Calculated properties

zinc blende ZnS
functional: r2SCAN+rVV10
enthalpy of formation: -1.0 eV/atom
lab value: formation enthalpy -203 kJ/mol (β)

Mn2Sr2O5 in Pbam
functional: DFT-r2SCAN
volume per atom: 12 Å^3/atom
lab value: volume 12.58 Å³/atom (diffraction)